Simulation summary

r2SCAN run on ordered Ta0.5Nb0.5C (P-6m2), P-6m2-ordered, unlike-pair fraction 33% (remark: doubtful: it includes the strain energy of another functional's geometry) finished: heat of formation = -0.58 eV/atom
WC run on FePtPdNi (Pmmm), under 16 GPa finished: density of states N(E) averaged over approximately EF ± 0.2 eV = 0.786 states/eV per atom, mean Fermi speed = 3.217 10⁵ m/s, electron spin polarization in an energy window around EF = -55.51 %, largest single-site spin moment (m_max) = 3.080 Bohr magnetons
MACE-MPA-0+D3(BJ) (machine-learned potential) run on β-silicon nitride (P63/m), biaxially strained by +1.2% in the (0001) plane (remark: without LO-TO splitting) finished: ω_max(Γ) = 975 cm^-1; vs observed: unstrained Si3N4 (beta, P63/m): highest zone-centre phonon 1045 cm⁻¹ (ceramic, 300 K, micro-Raman)
r2SCAN run on trigonal selenium (remark: doubtful: it relaxed to a cell whose proportions differ from the given one's by over 8%) finished: bulk modulus B = 14 GPa; vs observed: bulk modulus 8.3 GPa (298 K)
vdW-DF2 run on ordered Hf0.25Ti0.75 (Imm2), [100] axis strained uniaxially by +1.2% finished: cell volume per atom = 19.5 Å³/atom
GW (G0W0@PBE) run on HfZrO4 (P-4m2), -1% uniaxial strain along [001] finished: computed direct band gap = 5.859 eV
PBE+D3(BJ) run on WMoSSe3 (Pmn21), biaxially strained by +1% in the (010) plane finished: lattice parameter along the a axis = 3.277 Å, lattice parameter b = 12.57 Å, lattice parameter c = 5.671 Å, density = 7.799 g/cc, avg. NN distance rNN = 2.494 Å, minimum first-shell distance around W = 2.531 Å
r²SCAN+D3(BJ) run on RbMg2AsSe (I-4m2), on the lattice of RbCd2AsSe finished: electron band mass = 0.17 m0
GW (G0W0@PBEsol) run on CuAu-ordered In0.5Ga0.5P (P-4m2) finished: computed direct band gap = 1.379 eV; vs observed: In0.5Ga0.5P (alloy, F-43m): band gap 1.9 eV (295 K)
PET-OMAD-S (machine-learned potential) run on LaYO3 (P-3m1), +0.8% biaxial strain in the (0001) plane finished: strain energy = 13.87 meV/atom, mean in-plane stress (negative in compression) = 0.844 GPa
PBEsol run on BaLaBiCl8 (C2) finished: cell volume per atom = 25.7 Å³/atom
PW91 run on rock-salt tin(II) telluride finished: cell volume per atom = 33.4 Å³/atom; vs observed: volume 31.11 Å³/atom (diffraction)
GFN1-xTB (tight binding) run on moissanite-6H (silicon carbide), [11-20] axis strained uniaxially by +1% finished: cell volume per atom = 11.4 Å³/atom; vs observed: unstrained SiC (6-layer polytype, P63mc): volume 10.36 Å³/atom (diffraction)
TASK run on titanium orthosilicate (F-43m), lattice fixed to that of GeSiO4 finished: electron band mass = 3.34 m0
PBE+D3(BJ) run on Hf2S2SeTe (Pm), [010] axis strained uniaxially by -1.5% finished: strain energy = 1.814 meV/atom, uniaxial tensile stress (negative in compression) = -1.435 GPa
PBE run on cubic perovskite magnesium metastannate finished: cell volume per atom = 13.1 Å³/atom
Stillinger-Weber (force field) run on Cd4TeSeS2 (Cm) finished: cell volume per atom = 27.7 Å³/atom
PBEsol run on BeSnCTe (I212121) (remark: doubtful) finished: density of states N(E) averaged over approximately EF ± 0.2 eV = 0.187 states/eV per atom
EAM (force field) run on Co10Pd5Ni (Pm) finished: cell volume per atom = 12.4 Å³/atom
PBE run on BiNO4 (I41/amd) finished: electron band mass = 0.79 m0
PBE run on Sr2ZrSnO6 (I4/m), biaxially strained by -2% in the (110) plane finished: strain energy = 11.41 meV/atom, mean in-plane stress (negative in compression) = -6.647 GPa
PET-MAD-S 1.6 (machine-learned potential) run on Ti3VC2N2 (R3m), -4.5% biaxial strain in the (0001) plane finished: strain energy = 63.26 meV/atom, mean in-plane stress (negative in compression) = -25.00 GPa
r2SCAN run on B2 YIr (Pm-3m) finished: bulk modulus B = 140 GPa
r2SCAN run on In5GaAs5Sb (P3m1) (remark: without LO-TO splitting) finished: ω_max(Γ) = 241 cm^-1
PET-OMat-S+D3(BJ) (machine-learned potential) run on ordered Hf0.5Zr0.5S2 (C2/m), biaxially strained by +1% in the (100) plane finished: cell volume per atom = 22.0 Å³/atom
PBE run on Ca2BiVO6 (I4/m) finished: cell volume per atom = 13.4 Å³/atom
PET-OMat-S (machine-learned potential) run on ordered AlAs0.2Sb0.8 (R3m), biaxially strained by -1% in the (0001) plane finished: strain energy = 2.091 meV/atom, mean in-plane stress (negative in compression) = -1.177 GPa
r²SCAN+D3(BJ) run on SrMgH4 (Cmc21), under 2 GPa finished: computed energy band gap = 3.06 eV
optB88-vdW run on AlBNSb (P3m1) finished: density of states N(E) averaged over approximately EF ± 0.2 eV = 0.253 states/eV per atom
PBE+D3(BJ) run on BiSbS2 (P3m1), +3.6% biaxial strain in the (0001) plane finished: lattice parameter along the a axis = 4.196 Å, lattice parameter c = 20.71 Å, density = 6.228 g/cc, avg. NN distance rNN = 2.815 Å, minimum first-shell distance around S = 2.747 Å, longest S–X distance (X = first-shell neighbor) = 3.015 Å
SevenNet-0+D3(BJ) (machine-learned potential) run on GaScO3 (C2/m) finished: heat of formation = -2.81 eV/atom
PBE run on NaLiAl2O4 (Pc), -2% biaxial strain in the (100) plane finished: longest Al–X distance (X = first-shell neighbor) = 1.797 Å, lattice strain perpendicular to the (100) planes = 1.301 %